Crystal; Symmetry; System; Functional; Remark; Result; lab value
BaCoS2; P4/nmm, no. 129; -; PBE; -; "average DOS within approximately ±0.2 eV of the Fermi level 0.685 states/eV per atom; spin polarization near EF -9.14 %; maximum local spin moment 0.158 μ_B"; ordered moment = 3 μB (for Co, roughly, by neutron diffraction, on a powder)
NbPt2Si3; Pmc21, no. 26; -; PET-OMat-S (machine-learned potential); -; enthalpy of formation -0.6 eV atom⁻¹; -
ordered Sn0.5Ge0.5S2; Cmmm, no. 65; -; MACE-MPA-0 (machine-learned potential); -; atomic volume 22 Å^3/atom; -
cubic BaTiO3; Pm-3m, no. 221; +2.4% biaxial strain in the (001) plane, other dimensions held; PBEsol; doubtful; hole effective mass mh* harmonically averaged over directions 1.192 mₑ; -